First-principles data

As measured, GeO2 (P3221) has a density of 4.28 g/cm³ (hexagonal quartz-like) and a = 4.97, c = 5.65 Å (low-quartz structure, hexagonal). When alpha-quartz GeO₂ is calculated with GGA-PBEsol, the density is 4.252 g cm⁻³, the mean nearest-neighbour distance is 1.752 Å, the unit-cell edge length a is 4.987 Å, the cell length c is 5.691 Å and the average Ge-site bond length (4 nearest neighbors) is 1.755 Å. We ran LDA on intermetallic TaPt in Cmcm and found that its formation energy from the elements is -0.6 eV atom⁻¹. When B₅N₄As in I4̄m2 is calculated with GGA-PBEsol, the Debye temperature from elastic wave velocities is 1255 K. When intermetallic Zr₄CoAg in P4/mmm is calculated with SevenNet-l3i5 (machine-learned potential) (remark: without LO-TO splitting), the top zone-centre optical mode is 226 cm-1. Experiment gives RbI (rocksalt, Fm-3m) a band gap of 6.1 eV. When RbI (rubidium iodide) in F4̄3m is calculated with HSE06, the theoretical minimum direct energy gap is 4.859 eV. When TbY₂Si₆ (terbium yttrium silicide) in R3̄m is calculated with PET-OMat-S (machine-learned potential) (remark: not the ground state), the polycrystalline shear modulus in the Voigt-Reuss-Hill approximation is 15.23 GPa, the VRH-averaged elastic modulus E is 42.95 GPa, the elastic tensor component C11 is 97.10 GPa, the elastic tensor component C12 is 91.32 GPa, the elastic tensor component C13 is 58.47 GPa and the elastic tensor component C33 is 109.0 GPa. In the lab, RbLiO (Pnma) shows a volume of 17.11 Å³/atom (diffraction). When RbLiO (rubidium lithium oxide) in F4̄3m is calculated with LDA, the cell volume per atom is 18 Å³ per atom. We ran r²SCAN on BaCaCu4In2 in Pmm2 and found that its average distance from Ba to its 13 nearest neighbors is 3.424 Å. We ran HSE06 on intermetallic CaZrBi₂ in C2/m and found that its cell volume per atom is 30 Å³ per atom. When GaN (gallium nitride) (+3% biaxial strain in the (10-10) plane) is calculated with PET-MAD-S 1.6 (machine-learned potential), the strain-induced change in total energy is 24.12 meV atom⁻¹ and the mean biaxial stress (tension positive) is 10.82 GPa. We ran B3PW91 on intermetallic SrCaAgBi in F4̄3m (remark: doubtful) and found that its theoretical electronic band gap is 0.6 eV. When TiMoP₂ (titanium molybdenum phosphide) in P3̄m1 is calculated with MACE-MPA-0 (machine-learned potential), the formation energy from the elements is -0.9 eV atom⁻¹. We ran AM05 on Bi₂Na₃SbTe₆ in C2/m (remark: doubtful: it includes the strain energy of another functional's geometry) and found that its enthalpy of mixing ΔH_mix from the R3̄m end members NaBiTe₂ and NaSbTe₂ is 0.628 meV atom⁻¹. We ran HSE06 on intermetallic CaAu in Cmcm and found that its mean density of states in a window of roughly ±0.2 eV centred on EF is 0.428 states/eV per atom and its average electron speed at the Fermi level is 6.558 10⁵ m/s. When CdZn2S3 in I-4m2 (+1.5% biaxial strain in the (001) plane) is calculated with SCAN, the electron effective mass m* is 0.18 mₑ. When intermetallic PtPd₅ in P6̄m2 is calculated with LDA, the mean density of states in a window of roughly ±0.2 eV centred on EF is 2.215 states/eV per atom. We ran r²SCAN on SrLaTi₂O₆ (strontium lanthanum titanium oxide) in I4̄2m and found that its cell volume per atom is 12 Å³ per atom. We ran AM05 on GaAlNb₅Ta₃Ge₂ in P1 and found that its formation energy from the elements is -0.3 eV atom⁻¹. When intermetallic VCo₃Zn₂ in P4/mmm is calculated with SOGGA, the lowest Γ-point phonon frequency excluding acoustic modes (imaginary reported as negative) is 138.5 cm-1. When intermetallic CdAu₂Zn in P4/mmm is calculated with r²SCAN, the mean density of states in a window of roughly ±0.2 eV centred on EF is 0.228 states/eV per atom, the average electron speed at the Fermi level is 14.17 10⁵ m/s, the Drude ħω_p (rms average over x, y and z) is 9.055 eV, the unscreened plasma energy in the basal plane is 9.015 eV, the Drude plasma energy ħω_p along the c axis is 9.133 eV and the mean ρ0 × λ over crystal directions is 9.035 10⁻¹⁶ Ω m². When intermetallic SrMg₃Cu₂ in P6/mmm is calculated with HSE06 (remark: doubtful: it includes the strain energy of another functional's geometry), the formation energy from the elements is -0.1 eV atom⁻¹. When InGa₂AlO₆ (indium gallium aluminum oxide) in R3̄ (at 2.5 GPa) is calculated with mBJ, the theoretical electronic band gap is 4.8 eV. When CaLi₂S₂ (calcium lithium sulfide) in P3̄m1 is calculated with r2SCAN+D3(BJ), the electron effective mass m* is 0.69 mₑ. When CoS (cobalt sulfide) in F4̄3m is calculated with AM05, the mean density of states in a window of roughly ±0.4 eV centred on EF is 1.018 states/eV per atom and the frequency of the highest optical mode at Γ in the computed cell is 413.9 cm-1. When NaIF6 in R-3 is calculated with HSE06 (remark: doubtful: it relaxed to a cell whose proportions differ from the given one's by over 8%; without LO-TO splitting), the top zone-centre optical mode is 609 cm-1. We ran r²SCAN on Ta3NbTi2C6 in P3m1 and found that its ab-plane electron-phonon resistivity at room temperature is 22.44 micro-ohm cm, its phonon-limited electrical resistivity ρc at room temperature is 23.34 micro-ohm cm, its electron-phonon coupling strength λ is 0.678 and its average distance an electron travels between collisions at room temperature is 4.609 nm. When intermetallic HfZrAg in P4/nmm is calculated with optB88-vdW, the cell volume per atom is 21 Å³ per atom. When NbWMoC₃ (niobium tungsten molybdenum carbide) in Amm2 is calculated with HSE06, the theoretical electronic band gap is 0.0 eV. We ran GGA-PBEsol on BaIr₃B₂ (barium iridium boride) in P6/mmm and found that its theoretical electronic band gap is 0.0 eV. Measurements on unstrained Co3Ta (Pm-3m) find a volume of 12.36 Å³/atom (diffraction). When L12 Co₃Ta (+0.75% biaxial strain in the (001) plane) is calculated with r²SCAN, the cell volume per atom is 12 Å³ per atom. When Ba₂AuP (barium gold phosphide) in Fm3̄m is calculated with rSCAN, the electron effective mass m* is 0.17 mₑ. When InCuSSe in I2₁2₁2₁ (-0.75% uniaxial strain along [001]) is calculated with CHGNet 0.3.0 (machine-learned potential), the lowest Γ-point phonon frequency excluding acoustic modes (imaginary reported as negative) is 38.88 cm-1.